B2 MnPd in Pm3̄m, -2.4% biaxial strain parallel to (001) | OFR2 (remark: not the ground state) | DOS within ~0.2 eV of EF 0.436 states/eV per atom | mean Fermi speed 5.557 10⁵ m/s | spin polarization ratio near the Fermi energy -41.06 % | maximum spin magnetic moment on a single atom 4.013 μ_B | average of the two in-plane principal stresses (tension taken as positive) 1.396 GPa; vs measured: unstrained MnPd (P4/mmm): ordered moment = 4.4 μB (for Mn, neutron diffraction)
cubic LuPt₇ in Fm3̄m | GGA-PBEsol | average volume per atom 15.7 Å³ per atom
monoclinic Co₂P₂O₇ in C2/m, up-up-down magnetic order | DFT-LDA | maximum spin magnetic moment on a single atom 2.559 μ_B | energy referenced to the solution from a parallel initial spin alignment -2.400 meV per Co atom
cubic KYbBr₃ in Pm3̄m, +1.5% biaxial strain parallel to (111) | r2SCAN+SOC (remark: 4f levels left out) | directionally averaged hole effective mass (harmonic mean) 1.462 mₑ
hexagonal TiMnAs in P6̄2m, parallel spins | v2-sregTM | total magnetic moment per atom 0.21 μ_B/atom
triclinic C₅H₁₀N₂O₇P₂ in P1̄ | r2SCAN+D3(BJ) | average volume per atom 8.9 Å³ per atom; vs measured: volume = 9.14 Å³/atom (298 K, diffraction)
monoclinic Pb₃BeSSe₃ in Cm | HISS | calculated lowest direct band-gap energy E_dir 2.282 eV | directionally averaged hole effective mass (harmonic mean) 0.666 mₑ
monoclinic ReMoPSb₃ in Cm | GGA-PBEsol | mass density 9.897 g/cm^3 | average nearest-neighbor distance ⟨dNN⟩ 2.599 angstrom | a 9.506 angstrom | cell length b 3.517 angstrom | cell length c 7.936 angstrom | conventional unit cell angle β 120.9 °
CdZn3O4 in R-3m | r²SCAN | median optical excitation energy 7.656 eV
Rb4O8ICl3 in Imm2, +2% uniaxial strain along [010] | GGA-PBEsol | directionally averaged hole effective mass (harmonic mean) 1.723 mₑ | strain energy 0.470 meV per atom | stress along the uniaxial loading direction (positive for tension) 0.515 GPa
ilmenite-type CaSnO₃, -3% biaxial strain parallel to (0001) | HSE | a 5.336 angstrom | cell length c 15.77 angstrom | mass density 5.300 g/cm^3 | average nearest-neighbor distance ⟨dNN⟩ 2.073 angstrom | d_min(Ca–first shell) 2.256 angstrom | maximum first-shell bond length around calcium 2.454 angstrom; vs measured: unstrained CaSnO3 (R-3): a = 5.487, c = 15.287 Å (diffraction); unstrained CaSnO3 (perovskite type, Pnma): density = 5.572 g/cm³ (X-ray cell volume)
Co3GeSi in Cmcm, -2.4% biaxial strain in the (001) plane, other dimensions held | GGA-PBEsol | average nearest-neighbor distance ⟨dNN⟩ 2.261 angstrom | d_min(Si–first shell) 2.224 angstrom | maximum first-shell bond length around silicon 2.350 angstrom
orthorhombic Mn₃FeV₂Al₂ in Fmmm | r²SCAN (remark: doubtful) | total magnetic moment per atom 0.95 μ_B/atom
orthorhombic AlAsO₄ in C222₁ | GGA-PBEsol | directionally averaged hole effective mass (harmonic mean) 2.712 mₑ | polycrystalline shear modulus in the Voigt-Reuss-Hill approximation 22.39 GPa | E_Hill 43.33 GPa | ν_VRH -0.033 | polycrystalline longitudinal sound velocity 3.825 km/s
Ni3Au3Sn2 in Pm | PET-OMat-S (machine-learned potential) | B0 123 GPa
rhombohedral CdIn₂SiO₆ in R3̄ | DD-r2SCANH | calculated electronic band gap 3.62 eV
triclinic C₁₀H₁₆N₂O₂ in P1̄, P = 1 GPa | HSE06+BSE | lowest direct exciton binding energy 1.446 eV | energy of the first bright exciton 2.759 eV | BSE refractive index at 589 nm 1.833
tetragonal CoNi₂Ge in P4/mmm | RPA@PBEsol (remark: doubtful: it includes the strain energy of another functional's geometry) | E_form -0.18 eV per atom
W2Se3Te in R3m | r2SCAN+rVV10 | single-crystal elastic constant C13 13.24 GPa | single-crystal elastic constant C33 43.48 GPa | single-crystal elastic constant C44 14.87 GPa | ν_VRH 0.212
tetragonal MnCu₄Al₅ in P4/mmm, -2.25% biaxial strain parallel to (100) | GGA-PBEsol | DOS within ~0.2 eV of EF 0.351 states/eV per atom | spin polarization ratio near the Fermi energy -37.12 % | maximum spin magnetic moment on a single atom 1.078 μ_B | average of the two in-plane principal stresses (tension taken as positive) -2.244 GPa
tetragonal Mg₄IrCu₃ in P4/mmm | r²SCAN | average volume per atom 15.0 Å³ per atom
Sn4Se5S in C2/m | MACE-MPA-0 (machine-learned potential) (remark: without LO-TO splitting) | highest-frequency Γ mode without LO–TO splitting 187 cm⁻¹
orthorhombic W₃MoO₁₂ in Pmmm | GGA-PBEsol (remark: doubtful) | electron effective mass m* 0.22 mₑ
rhombohedral MgAlInSiO₆ in R3 | BEEF-vdW | directionally averaged hole effective mass (harmonic mean) 2.165 mₑ
monoclinic SnGaSiN₃ in Cc | GGA-PBEsol | electron effective mass m* 0.38 mₑ
rhombohedral Sc₄PtNi₂Sn in R3̄m | HSEsol | B0 117 GPa
triclinic C₂₆H₁₀N₄ in P1̄ | rVV10 | calculated electronic band gap 0.53 eV
L12 Au₃Cu, (110) in-plane biaxial strain of +2%, no out-of-plane cell relaxation | GGA-PBEsol (remark: doubtful) | DOS within ~0.2 eV of EF 0.335 states/eV per atom | mean Fermi speed 8.425 10⁵ m/s
triclinic CuAgCdGeSe₂Te₂ in P1 | PET-MAD-S 1.6 (machine-learned potential) | E_form -0.30 eV per atom
chalcopyrite MgSiAs₂ in I4̄2d, (100) in-plane biaxial strain of -4.5%, no out-of-plane cell relaxation | HSE | calculated lowest direct band-gap energy E_dir 1.530 eV | median optical excitation energy 5.370 eV | strain energy 48.04 meV per atom | average of the two in-plane principal stresses (tension taken as positive) -7.981 GPa; vs measured: unstrained MgSiAs2 (I-42d): band gap = 1.83 eV
chalcopyrite-type CuPN₂ | PBEsol+D3 | E_form -0.45 eV per atom
B11 TiAg in P4/nmm | PET-MAD-S 1.6 (machine-learned potential) | B0 109 GPa